First-principles data

We ran DFT-r2SCAN on KH2N [P2_1/m, monoclinic] and found that its calculated min. direct gap is 2.734 eV.
When SnF2 [C2/m, monoclinic] is calculated with DFT-r2SCAN, the calculated min. direct gap is 2.595 eV.
We ran DFT-HSE06 on K2AgTlI4 [P2/m, monoclinic] and found that its calculated min. direct gap is 3.795 eV.
When VCoSi [F-43m, cubic] is calculated with MS2, the calculated min. direct gap is 1.460 eV.
When Ga2TeSe [R3m] (-1.5% biaxial strain in the (0001) plane) is calculated with rev-vdW-DF2, the calculated min. direct gap is 0.461 eV. Measurements on GaTe0.5Se0.5 (alloy, monoclinic, C2/m) find a band gap of 1.8 eV (nanostructure, photoluminescence).
We ran B3LYP on PbB2Se4 [I422] and found that its calculated min. direct gap is 3.205 eV.
When chalcopyrite CuBS2 (uniaxial [110] strain of +1%, laterally clamped) is calculated with HISS, the calculated min. direct gap is 3.228 eV. Measurements on unstrained CuBS2 (I-42d) find a band gap of 3.61 eV (powder, UV-Vis diffuse reflectance).
We ran r2SCAN+D4 on MgCd3S3Se [P3m1, trigonal] (-1.2% biaxial strain parallel to (0001)) and found that its calculated min. direct gap is 1.484 eV.
We ran BEEF-vdW on MgO [Fm-3m] (+2.4% biaxial strain in the (110) plane) and found that its calculated min. direct gap is 4.160 eV. In the lab, unstrained MgO (Fm-3m) shows a band gap of 7.83 eV.
When CaGaAlSe2S2 [P21] (+1.6% biaxial strain in the (010) plane, other dimensions held) is calculated with r2SCAN+D3(BJ)-ATM, the calculated min. direct gap is 1.790 eV.
When GaAlB2N4 [R3m, rhombohedral] is calculated with DFT-HSE06, the calculated min. direct gap is 5.041 eV.
We ran DFT-HSE06 on B3AlP3As [Amm2, orthorhombic] (at p = 3 GPa) and found that its calculated min. direct gap is 0.689 eV.
We ran HISS on CaGeO3 perovskite [Pnma] (+1% uniaxial strain along [001]) and found that its calculated min. direct gap is 4.814 eV.
We ran DFT-HSE06 on Cd3BeSe4 [R3m, rhombohedral] and found that its calculated min. direct gap is 1.790 eV.
We ran DFT-HSE06 on Ga2AlP3 [I-4m2, tetragonal] (at p = 3 GPa) and found that its calculated min. direct gap is 2.506 eV.
We ran DFT-HSE06 on InBiO4 [Cmcm, orthorhombic] and found that its calculated min. direct gap is 1.662 eV.
When Sr6Se3TeS2 [C2/m, monoclinic] is calculated with HLE16, the calculated min. direct gap is 3.410 eV.
When half-Heusler TiPtGe (+0.8% biaxial strain parallel to (001)) is calculated with RS-DDH, the calculated min. direct gap is 2.135 eV.
When GaSc3InN5 [Imm2] is calculated with DFT-HSE06, the calculated min. direct gap is 2.294 eV.
We ran GW (G0W0 from HSE06) on Zr2SiGeO8 [I-4m2, tetragonal] (+2% biaxial strain parallel to (110)) and found that its calculated min. direct gap is 7.424 eV.
When K5CuSbAs [R3m, rhombohedral] is calculated with DFT (LDA), the calculated min. direct gap is 0.634 eV.
When MgZn2F6 [P-31m, trigonal] is calculated with DD-RSH-CAM, the calculated min. direct gap is 11.93 eV.
We ran GW (G0W0 from PBEsol) on InGaAl2N4 [P-42m, tetragonal] and found that its calculated min. direct gap is 3.092 eV.
When Rb4AgH5 [R-3m, rhombohedral] (keeping the Rb4KH5 lattice) is calculated with evGW@r2SCAN, the calculated min. direct gap is 3.636 eV.